orthorhombic FePd3Cu(100) slab in Cmcm, 5.8 Å thick layer | r2SCAN+rVV10 | density of states within about 0.2 eV of the Fermi energy 0.584 states/eV per atom | spin polarization P close to the Fermi level -65.91 % | maximum local spin moment 3.612 Bohr magnetons
orthorhombic TlOCl in Pmmn, two-dimensional structure, 3-layer | HSEsol | ionization potential (IP) 8.39 eV
Sr4CaBi2O2 in P4/mmm | SCAN | calculated band gap 0.81 eV
tetragonal Cs3KS2 in P-4m2, Ba_Cs defect (site 2 of 3), 1 of 12 replaced | MS0 (remark: doubtful: it includes the strain energy of another functional's geometry) | substitution energy E_sub 0.24 eV
tetragonal Zr3RuFe2 in P4/mmm, neutral v_Zr defect (8-fold site), simulation box of 24 atoms | DFT (PBEsol) | total spin moment per cell 0.000 Bohr magnetons | maximum local spin moment 0.000 Bohr magnetons
Hf2AgPdCu2 in I4/mmm | WC | density of states within about 0.4 eV of the Fermi energy 0.396 states/eV per atom
monoclinic Au7AgSn2Sb2 in C2/m, neutral v_Sb defect, simulation box of 24 atoms | BEEF-vdW | density of states within about 0.4 eV of the Fermi energy 0.380 states/eV per atom
hexagonal MgSc2N(10-10) slab in P6_3/mmc, 8.3 Å thick layer | hybrid DFT (HSE06) | work function 3.05 eV
Ti3IrO in Cmcm | DFT (PBEsol) | bulk modulus 211 GPa
cubic HfPdCuIn(110) slab in F-43m, 13.6 Å thick layer | WC | density of states within about 0.2 eV of the Fermi energy 0.563 states/eV per atom
triclinic CuAg3Hg2Si2S8 in P1 | PET-OMat-S (machine-learned potential) | Hill shear modulus 18.63 GPa | VRH Young's modulus 50.40 GPa | highest Γ-point phonon frequency of the simulation cell 493.6 cm^-1 | energy of mixing ΔE_mix (reference states: Cu2HgSiS4 and Ag2HgSiS4, both in space group Pmn21) 6.634 meV atom⁻¹ | Poisson's ratio (Voigt–Reuss–Hill average) 0.353 | polycrystalline longitudinal sound velocity 3.979 km/s
triclinic NbS3, Ta_Nb defect (site 1 of 2), 1 of 8 replaced | N12 | calculated max. energy gap near E_F 0.291 eV | calculated HOMO-LUMO energy gap ΔE_HL 0.291 eV; vs experiment: undoped NbS3 (P-1): band gap 1.0 eV (photoconduction edge)
monoclinic PtZn4Ag4 in Cm | DFT (r2SCAN) | Zn–neighbour distance averaged over the 12 closest atoms 2.844 angstrom | Ag–neighbour distance averaged over the 12 closest atoms 2.845 angstrom
rhombohedral Sr2La2CoTe2O12 in R-3 | hybrid DFT (HSE06) | C44 51.28 GPa | Poisson's ratio (Voigt–Reuss–Hill average) 0.285 | polycrystalline longitudinal sound velocity 5.364 km/s | transverse elastic wave velocity in the polycrystal 2.943 km/s | Debye temperature from elastic constants 414.1 K
monoclinic InGa3Te2Se2 in Cm, two-dimensional structure, 1 monolayer | rev-vdW-DF2 | calculated lowest direct band-gap energy E_dir 0.702 eV
tetragonal PtCu2Al(100) slab in I-4m2, 7.5 Å thick layer | hybrid DFT (HSE06) | density of states within about 0.2 eV of the Fermi energy 0.292 states/eV per atom
Li2Ta5NbO16 in Pc | DFT (r2SCAN) | low-frequency dielectric constant 28.4
orthorhombic AgBi3O4Br2(110) slab in Amm2, 5.9 Å thick layer | HSE12 | ionization potential (IP) 6.06 eV
orthorhombic SrPtCuAl5(010) slab in Imm2, 7.3 Å thick layer | r2SCAN+D3(BJ)-ATM+SOC (remark: doubtful: it includes the strain energy of another functional's geometry) | γ_surf 1.46 J/m2
tetragonal PdNiCu in I4mm | DFT (PBEsol) | net spin moment 0.22 μB/atom
monoclinic RuCu5 in C2/m | DFT (r2SCAN) | lattice constant a 8.557 angstrom | unit-cell edge length b 2.502 angstrom | unit-cell parameter c 7.389 angstrom
orthorhombic Mg2GaPN4 in Pmn2_1 | hybrid DFT (HSE06) | Hill shear modulus 92.27 GPa | VRH Young's modulus 235.1 GPa | Poisson's ratio (Voigt–Reuss–Hill average) 0.274 | polycrystalline longitudinal sound velocity 8.729 km/s | transverse elastic wave velocity in the polycrystal 4.868 km/s | Debye temperature from elastic constants 726.8 K
CsH2I in Pmmn, Cl substituting for I, 1 in 8 | PBEsol+D3(BJ) (remark: doubtful: it includes the strain energy of another functional's geometry) | substitution energy E_sub -0.46 eV
Ir3CoCu2Al6 in Pmm2, Au substituting for Cu (14-fold site), 1 in 8 | DFT (r2SCAN) | density of states within about 0.4 eV of the Fermi energy 0.308 states/eV per atom | spin polarization P close to the Fermi level -9.77 % | total spin moment per cell 3.957 Bohr magnetons | maximum local spin moment 1.083 Bohr magnetons